Task: estimate the HSE06 result for Mo₂V₂O₁₁ (#59).
Answer: calculated energy gap 1.8 eV

Task: estimate the r2SCAN+rVV10 result for PtSb₂P₆O₂₂ (#148).
Answer: ΔEf -1.9 eV per atom

Q: What does r2SCAN give for Al₂ZnSiN₄ (#26)?
A: The mean atomic volume is 10 Å3/atom.

Task: estimate the r2SCAN result for NiLuSi₂ (#63).
Answer: modulus of elasticity in shear 69 GPa and Young's modulus of elasticity 178 GPa

Task: estimate the r2SCAN+U result for VFeLiO₄ (#95).
Answer: modulus of elasticity in shear 61 GPa and Young's modulus of elasticity 162 GPa

Q: What does r2SCAN give for the (130) surface of NaMg2Zr2TaN6 (Fddd)?
A: The surface formation energy is 1.1 J m⁻².

Q: What does PET-MAD, on structures that it relaxed and DFT didn't give for a (0 1 0) slab of WLaO₄ (#36) (remark: on (010), next to La and O)?
A: The Ea(H₂(g) dissociative adsorption, MLIP//MLIP) is 1.68 eV, the activation energy for H₂* dissociation (ML potential energies and geometries) is 1.79 eV, the transition-state energy for H₂ dissociation (MLIP energies and geometries) is 1.68 eV and the dissociative adsorption energy of H₂ with fragments on neighboring sites, relaxed and evaluated with a machine-learned potential is 1.11 eV.

Task: estimate the a fit to the RPA's screening (on r2SCAN's bands) result for GaCuLi₂Cs₂Se₄ (#21).
Answer: screening wave vector 1.18 Å⁻¹

Task: estimate the r2SCAN result for a (1 0 0) slab of RhMg₄LiF₁₂ (#109).
Answer: surface formation energy 0.7 J m⁻²

Task: estimate the r2SCAN result for Al₆Re₂Mo (#21).
Answer: rms group velocity of electrons at the Fermi energy 3.11 10⁵ m/s, Drude plasma frequency for E ∥ a 2.26 eV, plasma energy along the b direction 2.34 eV and c-axis plasma frequency 2.85 eV

Q: What does r2SCAN give for Dy₂O₃ (#60) (remark: 4f moments left out)?
A: The net magnetization is 0.0 μB per atom.

Task: estimate the r2SCAN result for VSb2 (I4/mcm) (elements: metals) (remark: another defect is cheaper).
Answer: minimum anti-site pair energy 2.57 eV

Q: What does r2SCAN give for the He interstitial in GaZr₃N (#63) (remark: in a cell of 20 atoms)?
A: The single-atom helium binding energy in the host is -2.57 eV and the ΔV on adding one He atom is 4.2 Å3.

Measurements on GaAuMg (P-62m) find a volume of 17.62 Å³/atom (296 K, diffraction).
Q: What does r2SCAN give for GaAuMg (#189)?
A: The mean atomic volume is 18 Å3/atom.

Task: estimate the r2SCAN result for a (1 0 1) slab of VNb₂Te₄ (#12).
Answer: work function 4.7 eV

Q: What does r2SCAN+U give for MgFe2O3 (C2/c) (gap: HSE06, wavelength: 589, thickness: 500)?
A: The calculated Kane energy EP of the lowest direct interband transition is 0.01 eV.

Q: What does r2SCAN give for Sc2Se2S (Fddd)?
A: The calculated energy gap is 1.0 eV.

Task: estimate the r2SCAN+rVV10 result for a (1 0 1̄) slab of ScGdRb₂O₄ (#10).
Answer: surface formation energy 0.7 J m⁻²

Task: estimate the r2SCAN+rVV10 result for ScBi₃S₆ (#206).
Answer: density ρ 5.55 g cm⁻³, decomposition energy ΔEd (compound minus competing phases) 53 meV per atom and cohesive energy per atom 3.85 eV per atom

Task: estimate the HSE06 result for ordered Mg₀.₁₂₅Zn₀.₈₇₅O (#8).
Answer: net magnetization 0.0 μB per atom

Q: What does r2SCAN give for Ti₄Na₂O₉ (#12)?
A: The ΔEf is -3.1 eV per atom.

Q: What does r2SCAN give for BiAu₁₇Ag₉ (#44)?
A: The density ρ is 15.59 g cm⁻³, the decomposition energy ΔEd (compound minus competing phases) is 30 meV per atom, the cohesive energy per atom is 3.23 eV per atom and the D(EF) is 0.25 per eV per atom.

Q: What does r2SCAN+rVV10 give for Hf₈FeBe₇Cs₂Te₈ (#1)?
A: The mean atomic volume is 24 Å3/atom.

Q: What does band alignment in G0W0 (on r2SCAN's bands) give for a (0 0 1) slab of AlBaON (#64)?
A: The IP (G0W0) is 4.57 eV and the G0W0 electron affinity is 0.97 eV.